Crystal; Symmetry; Case; Method; Remark; Result; experiment
La2CuSi3; #187; using the La2AgSi3 cell parameters; DFT (PBEsol); doubtful; average DOS within approximately ±0.2 eV of the Fermi level 0.625 states/eV per atom; -
Mg2CdSe2Te; #36; -; DSH; -; calculated VBM–CBM gap 3.39 eV; -
W3Co; #223; -; DFT (PBEsol); -; formation energy 0.13 eV/atom; -
HfTa3Nb2C6; P3m1; -; AM05; -; mean atomic volume 11.1 Å³/atom; -
PtAu2Zn3; #123; -; DFT-LDA; doubtful: it includes the strain energy of another functional's geometry; formation energy -0.32 eV/atom; -
Pb3Zn3SeTe5; P3m1; at 1.5 GPa; r2SCAN meta-GGA; -; calculated minimum direct band gap 0.698 eV; -
ScAgAlSn; #47; -; r2SCAN meta-GGA; -; "ρ_calc 6.386 g/cm³; average nearest-neighbor distance 2.972 Å; a-axis length 4.200 Å; cell parameter along the b axis 4.207 Å; c-axis length 4.393 Å; mean bond length between the Al site and its 12 nearest neighbours 3.017 Å"; -
Y2AsO2; #139; -; r2SCAN meta-GGA; -; wavenumber of the lowest-lying optical phonon at the Brillouin zone centre (negative if imaginary) 66.40 cm⁻¹; -
cubic CaZrO3; #221; -; DFT-LDA; -; mean atomic volume 13.4 Å³/atom; volume 12.99 Å³/atom (diffraction)
YV2Ga2; #139; at 20 GPa; HSE06 hybrid DFT; -; calculated VBM–CBM gap 0.00 eV; -
HgSnF6; #148; -; r2SCAN meta-GGA; without LO-TO splitting; ω_max(Γ) 590 cm⁻¹; -
ordered In0.2Ga0.4Al0.4N; #8; -; GW (G0W0@HSE06); -; calculated VBM–CBM gap 3.23 eV; -
CsBi2F7; #65; -0.75% [001] uniaxial strain; PET-MAD-S 1.6 (machine-learned potential); -; "elastic strain energy 0.456 meV atom⁻¹; uniaxial normal stress (compression negative) -0.949 GPa"; -
KBaAs; #216; -; DFT (PBEsol); -; me* 0.23 m_e; -
CdAl2SeTe3; #1; using the ZnAl2SeTe3 cell parameters; MACE-MPA-0 (machine-learned potential); -; wavenumber of the lowest-lying optical phonon at the Brillouin zone centre (negative if imaginary) 52.51 cm⁻¹; -
Cs6OTe2; #225; -; LAK; -; calculated minimum direct band gap 1.918 eV; -
CaAg2In; #225; -; HSE06 hybrid DFT; -; calculated VBM–CBM gap 0.00 eV; -
LiMg2Ir3Ni3Ga3; #44; -; BEEF-vdW; -; formation energy -0.40 eV/atom; -
Sc2SbAsSe6; #6; -; r2SCAN meta-GGA; -; bulk modulus B 27 GPa; -
Al3PBiSb; #156; -; HSE06 hybrid DFT; -; "stiffness matrix element C13 30.83 GPa; stiffness matrix element C33 123.8 GPa; stiffness matrix element C44 29.33 GPa; Poisson's ratio from the Hill-averaged bulk and shear moduli 0.261; longitudinal wave velocity of the polycrystalline aggregate 4.810 km/s; polycrystalline transverse sound velocity 2.736 km/s"; -
LaCuGaAl2; Imm2; -; MACE-MPA-0 (machine-learned potential); -; bulk modulus B 76 GPa; -
orthorhombic NiGe; Pnma; -; HSE12s; without LO-TO splitting; ω_max(Γ) 276 cm⁻¹; -
MgCd3Zn2Se6; #156; -; r2SCAN meta-GGA; -; calculated minimum direct band gap 1.361 eV; -
BaGe2Br6; C2/m; -; r²SCAN+rVV10; doubtful; harmonic average of the effective mass of holes over crystal directions 1.353 m_e; -